DFT results

(0001)-oriented NiAgSn2 surface in P-3m1, no. 164, NSP calculation / r2SCAN+rVV10 / surface energy 1.30 J/m2
rubidium tetraselenotungstate in Pnma, no. 62 / r2SCAN+rVV10 / compression modulus 18 GPa
ZnIn2SiN4 in I-42m, no. 121 / r2SCAN / compression modulus 169 GPa
K2Ir3O8 in C2/m, no. 12, neutral O vacancy / r2SCAN / vacancy-induced change in total magnetic moment 0.00 Bohr magnetons
MgTiN2 in Pnma / HSE06 / calculated minimum direct band gap 1.65 eV
monoclinic zirconia, NSP calculation / r2SCAN0 / calculated E_gap 6.43 eV; vs observed: ZrO2 (P21/c): band gap = 5.5 eV
(11-1)-oriented La4Ga2O9 surface in P2_1/c, no. 14 / r2SCAN / surface energy 1.00 J/m2
InAsSe in Pnma, no. 62 / HSE06+D3 / calculated minimum direct band gap 1.15 eV / calculated E_gap with SO coupling 1.13 eV / density ρ 6.03 g/cm³ / formation energy ΔE_cp relative to the most competing phases 46 meV per atom
(331)-oriented LiPd2Al surface in Fm-3m, no. 225 / r2SCAN / surface energy 1.37 J/m2
chalcopyrite cadmium silicon arsenide, temperature: 300, doping: 18 / scattering in proportion to the density of states in r2SCAN / n-type Seebeck coefficient S at 10¹⁸ cm⁻³ and 300 K (DOS-proportional scattering) -133 uV/K / thermoelectric power at a hole density of 10¹⁸ cm⁻³ and 300 K for a relaxation time inversely proportional to the density of states 256 uV/K
Ti6AuZn in Pm-3 / a learned potential, on slabs that it relaxed and DFT didn't / area-weighted surface energy of the Wulff shape (MLIP-relaxed slabs, no DFT relaxation) 2.33 J/m2 / area fraction of the dominant facet family in the Wulff shape (MLIP-relaxed slabs, no DFT relaxation) 42.4 % / equilibrium morphology flatness from MLFF-optimised slabs without DFT re-optimisation 1 / equilibrium crystal shape (ECS) elongation from MLFF-relaxed slabs without DFT relaxation 1 / Wulff particle sphericity Ψ (surface slabs relaxed by a machine-learning force field, not DFT) 0.98
(010)-oriented Ca2Cu3 surface in Cmcm, no. 63 / r2SCAN / r²SCAN adsorption energy of OH -1.78 eV / r2SCAN-calculated chlorine adsorption energy ΔE_Cl -2.72 eV / ΔE(Cl*) − ΔE(OH*) computed with r2SCAN -0.941 eV
Na2CuP in Cmcm, no. 63 / DD-r2SCANH with spin-orbit coupling / calculated E_gap 1.40 eV
CaAl2As2O7 in R32, no. 155 / HSE06 / calculated E_gap 5.54 eV
Y3Zn7Ga4 in C2/m, no. 12, Be interstitial / r2SCAN (remark: with the framework broken) / binding energy of a single interstitial Be atom -1.01 eV
AgAu4 in I4/m, no. 87 / r2SCAN+rVV10 / elongation of the Wulff shape 1 / degree of flatness of the equilibrium particle shape 1.01 / weighted surface energy of the Wulff shape 1.284 J/m2 / energy of formation of a 5 nm nanocrystal 0.131 eV per atom / equilibrium morphology sphericity 0.94
MgIn2GeN4 in Pmn21 / r2SCAN / magnetization M 0.00 μB per atom
Pt7Sn8ReS8 in P1, no. 1 / r2SCAN / density ρ 9.72 g/cm³ / formation energy ΔE_cp relative to the most competing phases 96 meV per atom / cohesive energy 4.59 eV per atom
(01-15)-oriented ScZrMnNi3 surface in R3m, no. 160 / r2SCAN / surface energy 1.96 J/m2
Hf5Si3 in P6_3/mcm, no. 193, compare: mixture / BEEF-vdW / formation energy calculated with the BEEF-vdW functional -0.722 eV per atom / σ(ΔE_f) over the BEEF-vdW ensemble 0.148 eV per atom / spread in the energy relative to the mixture of competing phases 19 meV per atom / ensemble fraction with E < E(competing-phase mixture) 2 %; vs observed: formation enthalpy = -559 kJ/mol (298 K)
(100)-oriented anti-Ruddlesden-Popper Ba4Bi2O surface / r2SCAN (remark: the crystal distorts in a learned potential) / semi-local DFT ionization potential (IP) 2.77 eV / EA (semi-local DFT) 1.88 eV
ErAgTe2 in P-42_1m, no. 113 / r2SCAN+rVV10 / compression modulus 50 GPa
full-Heusler Co2VSn / r2SCAN / heat of formation -0.08 eV per atom
(001)-oriented La16TiPd15Sb32 surface in I-42m, no. 121 / r2SCAN+rVV10 / E_vac − E_F 4.46 eV